Simulation summary

Formula, Symmetry, Theory, Result, measured
BVSi2, "R3m, No. 160", PBE, density 3.902 g cm⁻³; mean nearest-neighbour distance 2.232 angstrom; a-axis lattice constant 3.016 angstrom; c lattice constant 19.11 angstrom; avg. 1NN shell distance (Si site) 2.264 angstrom, -
CoPtSi, "P3m1, No. 156", PBE, density 11.68 g cm⁻³; mean nearest-neighbour distance 2.337 angstrom; a-axis lattice constant 3.921 angstrom; c lattice constant 6.026 angstrom; avg. 1NN shell distance (Co site) 2.579 angstrom, -
L10 FePd, "P4/mmm, No. 123", PBE, density 9.742 g cm⁻³; mean nearest-neighbour distance 2.687 angstrom; a-axis lattice constant 2.709 angstrom; c lattice constant 3.769 angstrom; average of the 12 shortest interatomic distances from the Pd site 2.694 angstrom, "a = 2.73, c = 3.73 Å (L1_0, small primitive tetragonal cell)"
IrSc3C4, "Immm, No. 71", PBEsol, density 6.841 g cm⁻³; mean nearest-neighbour distance 1.874 angstrom; a-axis lattice constant 3.408 angstrom; lattice constant b 4.416 angstrom; c lattice constant 12.10 angstrom; average of the 4 shortest interatomic distances from the Ir site 2.137 angstrom, "a = 3.396, b = 4.45, c = 12.245 Å (polycrystal, powder X-ray diffraction, on the paper's own axes)"
In4Se, "P-421c, No. 114", PBEsol, density 7.019 g cm⁻³; mean nearest-neighbour distance 2.985 angstrom; a-axis lattice constant 6.381 angstrom; c lattice constant 6.254 angstrom; average of the 8 shortest interatomic distances from the Se site 3.016 angstrom, -
hcp Cu, P63/mmc, PBE, density 8.722 g cm⁻³; mean nearest-neighbour distance 2.576 angstrom; a-axis lattice constant 2.577 angstrom; c lattice constant 4.206 angstrom; smallest separation between any copper atom and another atom 2.576 angstrom, "Cu (cubic, Fm-3m): density 8.92 g/cm³ (293 K)"
Ge3Zr2TiO9, Amm2, PBEsol, density 4.938 g cm⁻³; mean nearest-neighbour distance 1.910 angstrom; a-axis lattice constant 3.913 angstrom; lattice constant b 5.669 angstrom; c lattice constant 17.95 angstrom; avg. 1NN shell distance (Ge site) 2.265 angstrom, -
SnZrPb2O6, "Amm2, No. 38", PBEsol, density 8.503 g cm⁻³; mean nearest-neighbour distance 2.137 angstrom, -